* Pb2Nb2O7 (No. 227), -2.4% biaxial strain parallel to (001): PET-OMAD-S (machine-learned potential) volume per atom 13.6 A^3/atom
* ScSn3Si4 (No. 221), +1.5% biaxial strain parallel to (001): PET-OMat-S (machine-learned potential) volume per atom 22.8 A^3/atom
* Ba2ZrTiO6 (No. 25), +1% biaxial strain parallel to (001): PET-MAD-S 1.6 (machine-learned potential) volume per atom 14.2 A^3/atom
* Mn2TiSnO6 (No. 146): rigid-ion Morse (force field) volume per atom 11.3 A^3/atom
* RhAgCu (No. 156): PBEsol volume per atom 13.9 A^3/atom
* HfMoN2O2 (No. 12): PBEsol volume per atom 13.6 A^3/atom
* FeNiCl4 (No. 12), uniaxial strain ∥ [010]: +1.6%: rev-vdW-DF2 volume per atom 20.2 A^3/atom
* Ge5Si (No. 44), +0.75% biaxial strain parallel to (001): PBEsol volume per atom 22.5 A^3/atom
* Mg (magnesium) (No. 12): PBE volume per atom 22.8 A^3/atom [experimental value: Mg (P63/mmc): volume 23.24 Å³/atom (diffraction)]
* Lu5Co19B2C4 (P6/mmm): PBE volume per atom 11.5 A^3/atom
* NaHgSb (No. 194): PET-MAD-S 1.6+D3(BJ) (machine-learned potential) volume per atom 28.6 A^3/atom
* Li2AlBZrO6 (No. 160): MACE-MPA-0 (machine-learned potential) volume per atom 12.7 A^3/atom
* Co4NiSi10 (Immm), +1.6% biaxial strain in the (001) plane: PBEsol volume per atom 12.9 A^3/atom
* Mn2PtPd3Ni6 (No. 25): MACE-MPA-0 (machine-learned potential) volume per atom 13.0 A^3/atom
* PbAl2SnO6 (P4/mmm): PBE volume per atom 10.8 A^3/atom
* 2H-tungsten diselenide: PBE+D3(BJ) volume per atom 19.9 A^3/atom [experimental value: volume 20.15 Å³/atom (diffraction)]